{"formula": "Sr2GeO4", "sg": "P21/m", "case": "(100) surface, 10.8 Å film", "xc": "r2SCAN meta-GGA", "specific surface energy [J/m2]": 0.69}
{"formula": "Hg5S2Te3 (100) surface", "sg": "I-4m2, no. 119", "case": "4.4 Å film", "xc": "rMS-RPBEl", "remark": "doubtful: the cells may differ in a second way, such as a distortion that only some of them made, so their differences needn't come from the stated change", "conduction band minimum below the vacuum level [eV]": 3.96}
{"formula": "AgCu9 (010) surface", "sg": "C2/m, no. 12", "case": "7.2 Å film", "xc": "optPBE-vdW", "remark": "doubtful", "average DOS within approximately ±0.2 eV of the Fermi level [states/eV per atom]": 0.310}
{"formula": "Ba2LuTaO6", "sg": "Fm-3m, no. 225", "case": "lanthanum substitutional on barium, 1 in 8", "xc": "r2SCAN meta-GGA", "remark": "doubtful", "substitutional energy [eV]": 1.13}
{"formula": "Mg2Ag2In (100) surface", "sg": "P4/mbm, no. 127", "case": "11.3 Å film", "xc": "HISS", "work function [eV]": 3.69}
{"formula": "Sc2TiO5", "sg": "Cmcm, no. 63", "xc": "DFT (PBEsol)", "atomic volume [Å^3/atom]": 12.3}
{"formula": "M-YTaO4", "sg": "C2/c, no. 15", "case": "tellurium substitutional on tantalum, 1 in 4", "xc": "optB86b-vdW+U", "net spin magnetisation per cell [μB]": 1, "max. atomic spin moment m_s [μB]": 0.195}
{"formula": "Ti3Ni4", "sg": "R-3, no. 148", "case": "bismuth substitutional on titanium, 1 in 12", "xc": "r2SCAN meta-GGA", "remark": "doubtful: the cells may differ in a second way, such as a distortion that only some of them made, so their differences needn't come from the stated change", "substitutional energy [eV]": 1.36}
{"formula": "wurtzite-stannite Cu2ZnSiS4", "case": "antimony substitutional on silicon, 1 in 4", "xc": "DFT (PBEsol)", "net spin magnetisation per cell [μB]": 0.905, "max. atomic spin moment m_s [μB]": 0.121}
{"formula": "Cd3ZnSe4", "sg": "P-43m, no. 215", "case": "indium substitutional on zinc, 1 in 4", "xc": "PET-OMat-S (machine-learned potential)", "substitutional energy [eV]": 0.54}
{"formula": "Al5As3Sb2", "sg": "Cm, no. 8", "xc": "PET-OMat-S+D3(BJ) (machine-learned potential)", "bulk modulus B_0 [GPa]": 65}
{"formula": "CdHg4S2Se3", "sg": "I-4m2", "case": "(100) surface, 4.3 Å film", "xc": "TASK", "conduction band minimum below the vacuum level [eV]": 3.62}
{"formula": "K2PtSb2 (100) surface", "sg": "Cmcm, no. 63", "case": "6.9 Å film", "xc": "mBEEF", "conduction band minimum below the vacuum level [eV]": 1.85}
{"formula": "MgLa2N2", "sg": "I4/mmm, no. 139", "case": "manganese substitutional on magnesium, 1 in 5", "xc": "DFT (PBEsol)", "substitutional energy [eV]": 0.25}
{"formula": "MnTe2 (001) surface", "sg": "Pa-3, no. 205", "case": "6.3 Å film", "xc": "DFT (PBEsol)", "mean NN distance [angstrom]": 2.569, "separation of the film's two opposite outermost atomic planes [angstrom]": 5.260, "minimum interatomic distance [angstrom]": 2.557}
{"formula": "LaZn2Al2", "sg": "I4/mmm, no. 139", "case": "neutral lanthanum self-interstitial, 25-atom cell", "xc": "DFT (PBEsol)", "average DOS within approximately ±0.4 eV of the Fermi level [states/eV per atom]": 0.391}
{"formula": "Ca2YAgSe4", "sg": "P2/m, no. 10", "xc": "vdW-DF", "conduction-band effective mass [m₀]": 0.50}
{"formula": "Ti6PtAu", "sg": "Pm-3, no. 200", "case": "zinc substitutional on gold, 1 in 4", "xc": "DFT (PBEsol)", "substitutional energy [eV]": 1.11}
{"formula": "In4Ga3P7", "sg": "Cm, no. 8", "case": "neutral gallium vacancy (site 2 of 3), 42-atom cell, from the pure elements", "xc": "r²SCAN+D3(BJ)", "remark": "doubtful: it includes the strain energy of another functional's geometry", "formation energy E_f [eV]": 4.89}
{"formula": "Mn2Fe2Co", "sg": "Fmmm, no. 69", "xc": "DFT (PBEsol)", "longitudinal wave speed c_L in a polycrystal [km/s]": 6.389, "polycrystalline transverse sound velocity [km/s]": 3.266, "θ_D from elastic constants [K]": 494.6}
{"formula": "bcc Fe", "sg": "Im-3m", "xc": "PBEsol+DMFT", "maximum long-time d-shell magnetic moment in the paramagnetic phase [μB]": 1.912, "max. instantaneous d moment [μB]": 2.426}
{"formula": "Ti3ZnAl2", "sg": "P4/mmm, no. 123", "xc": "HSE06 hybrid DFT", "average DOS within approximately ±0.4 eV of the Fermi level [states/eV per atom]": 0.637}
{"formula": "La2Ni2Au", "sg": "Cmmm", "xc": "DFT (PBEsol)", "bulk modulus B_0 [GPa]": 86}
{"formula": "Nb5Ge (010) surface", "sg": "Cmmm, no. 65", "case": "20.3 Å film", "xc": "vdW-DF", "calculated band-gap energy [eV]": 0.00}
{"formula": "Y6Rh5Cu", "sg": "Cmmm", "case": "(010) surface, 21.5 Å film", "xc": "HISS", "average DOS within approximately ±0.2 eV of the Fermi level [states/eV per atom]": 0.439}
{"formula": "Te (0001) surface", "sg": "P3121, no. 152", "case": "4.0 Å film", "observed": "Te (trigonal, P3121): work function 4.69 eV (ceramic, ultraviolet photoelectron spectroscopy)", "xc": "HSE06 hybrid DFT", "remark": "doubtful", "work function [eV]": 4.43}
{"formula": "Ba2TeH2", "sg": "I4/mmm, no. 139", "xc": "HSE06 hybrid DFT", "calculated band-gap energy [eV]": 2.40}
{"formula": "Mg8SeTe7", "sg": "Pmm2", "xc": "r2SCAN meta-GGA", "atomic volume [Å^3/atom]": 32.8}
{"formula": "Y2SSeH2", "sg": "P-3m1, no. 164", "xc": "PET-OMAD-S (machine-learned potential)", "bulk modulus B_0 [GPa]": 87}
{"formula": "Fe2Co5", "sg": "C2/m, no. 12", "xc": "MACE-MPA-0 (machine-learned potential)", "atomic volume [Å^3/atom]": 11.3}
{"formula": "In4Ga4P3As5", "sg": "P3m1, no. 156", "case": "neutral gallium self-interstitial, 48-atom cell, from the pure elements", "xc": "MACE-MPA-0 (machine-learned potential)", "formation energy E_f [eV]": 1.49}
{"formula": "Ca5Ag2Al", "sg": "Fmmm, no. 69", "case": "silicon substitutional on aluminum, 1 in 4", "xc": "PET-OMat-S (machine-learned potential)", "substitutional energy [eV]": -0.41}